Calculated properties

crystal	space group	system	functional	remark	result	experiment
ScPt	-	(110) film, about 14 Å thick, with Ni for the outermost Pt	PBEsol	-	DOS within ~0.2 eV of EF 0.641 states/eV per atom	-
trigonal Ni₂Al₂Se₅	#164	-	HSE06	not the ground state; doubtful	DOS within ~0.2 eV of EF 0.300 states/eV per atom	-
SrIr₂Si₂	-	(100)-oriented film, about 8 Å thick (on the ordered crystal's own axes), with Ni for the outermost Ir	HISS	-	calculated Eg 0.00 eV	-
PdTl2Br2Cl4	I4/mmm	(100) surface, 13.9 Å film	r²SCAN	-	surface energy per unit area 0.12 J/m^2	-
Pb₈Te	-	(001)-oriented film, about 10 Å thick	WC	-	E_vac − EF 3.84 eV	-
D022 VPt3	I4/mmm	-	r²SCAN	-	cell length a 3.862 Å; lattice parameter c 7.903 Å	a = 3.846, c = 7.796 Å
monoclinic Ni₂Cu₃Ag₃Al₂	#6	-	LDA	doubtful: it includes the strain energy of another functional's geometry	E_f 0.09 eV per atom	-
tetragonal NiAgCu₂	#139	(100) slab, 3.7 Å film	r²SCAN	doubtful	E_vac − EF 4.48 eV	-
rhombohedral Cu₃Si₂	#166	neutral copper-site vacancy (next to 6 Cu and 6 Si), 35-atom cell, Si-rich	PET-MAD-S 1.6 (machine-learned potential)	-	defect formation enthalpy ΔHf 0.56 eV	-
orthorhombic Zr₃GaN	#63	-	MACE-MPA-0 (machine-learned potential)	-	E_f -1.08 eV per atom	-
tetragonal BaCaSrFeO₆	#82	-	vdW-DF-cx+SOC	doubtful: the run may have ended in a false, metastable or unconverged electronic or spin state	DOS within ~0.4 eV of EF 0.789 states/eV per atom	-
hexagonal Y₃Ge₅	#190	yttrium-site lutetium, 1 in 12	HSE06	doubtful: it includes the strain energy of another functional's geometry	ΔE_sub 0.38 eV	-
TiMoSe4	-	As substituting for Se (next to 1 Mo and 2 Ti) in a sheet, 4.17% As	r²SCAN	-	DOS within ~0.4 eV of EF 0.498 states/eV per atom	-
tetragonal NbNi₂Al	#123	nickel-site gold, 25% Au	optB88-vdW	-	DOS within ~0.4 eV of EF 0.735 states/eV per atom	-
rhombohedral Nb₆Cu₇	#166	-	PET-MAD-S 1.6 (machine-learned potential)	-	second-order elastic constant C44 62.11 GPa; νH 0.316; longitudinal acoustic velocity (polycrystalline average) 5.348 km/s; speed of sound (shear waves, polycrystal) 2.776 km/s; ΘD (elastic) 379.6 K	-
monoclinic RhPt₈Al₂	#12	-	PBEsol	-	DOS within ~0.4 eV of EF 0.841 states/eV per atom	-
RuIr2Co	I4/mmm	(100) surface, 5.6 Å film	PBEsol	doubtful: the cells may be in different spin or electronic states, so their differences needn't come from the stated change	net magnetic moment μ 0.03 μ_B/atom	-
orthorhombic YNbN₂	#62	neutral nitrogen-site vacancy (next to 3 Nb and 3 Y), 32-atom cell	PBEsol	-	DOS within ~0.4 eV of EF 0.329 states/eV per atom	-
Pt	-	bismuth substitutional, 1 in 27	HSE06	doubtful	ΔE_sub -0.35 eV	-
YGaAl2N4	Pm	Pb substituting for Ga, 1 in 4	PBEsol	-	calculated largest Eg near the Fermi energy 0.892 eV; calculated highest occupied to lowest unoccupied eigenvalue gap 0.000 eV	-
BaScTe3	C2/m	-	WC	doubtful: it includes the strain energy of another functional's geometry	E_f -1.30 eV per atom	-
tetragonal K₂HgSnSe₄	#121	mercury-site indium, 1 in 4	HSE06	-	calculated largest Eg near the Fermi energy 2.108 eV	undoped K2HgSnSe4 (tetragonal): band gap = 2.01 eV
tetragonal ZrTi₆N₇	#139	nitrogen-site carbon (site 1 of 4), 7.14% C	PBEsol	-	DOS within ~0.4 eV of EF 0.396 states/eV per atom	-
tetragonal Ti₂CoGa	#123	(110) slab, 5.9 Å film	v2-sregTM	-	E_vac − EF 4.18 eV	-
zircon-type ScVO₄	#141	(110) slab, 12.0 Å film	PET-OMat-S (machine-learned potential)	-	surface energy per unit area 0.66 J/m^2	-
monoclinic NbSeI₃	#15	selenium-site arsenic, 1 in 8	r²SCAN+D3(BJ)-ATM	-	total spin magnetic moment of the cell 1 Bohr magnetons; largest local spin magnetic moment μ_spin 0.360 Bohr magnetons	-
Ti4GaC2As	P-6m2	-	HSE06	-	DOS within ~0.2 eV of EF 0.411 states/eV per atom	-
tetragonal Ti₅Rh₄Pd	#123	-	HSE06	-	calculated Eg 0.00 eV	-
tetragonal Cs₂Sr₂AsBi	#99	neutral arsenic-site vacancy, 24-atom cell	GW (G0W0 from r²SCAN)	-	calculated largest Eg near the Fermi energy 0.827 eV	-
rock-salt ZrC	Fm-3m	Mn substituting for Zr, 1 in 16	PET-OMat-S (machine-learned potential)	-	ΔE_sub 3.96 eV	-
Co5Al	P-62m	-	EAM (force field)	-	second-order elastic constant C44 59.66 GPa; νH 0.351; longitudinal acoustic velocity (polycrystalline average) 5.529 km/s; speed of sound (shear waves, polycrystal) 2.650 km/s; ΘD (elastic) 389.2 K	-
orthorhombic CoZnSn	#40	(010) slab, 8.1 Å film	HSE06	-	net magnetic moment μ 0.55 μ_B/atom	-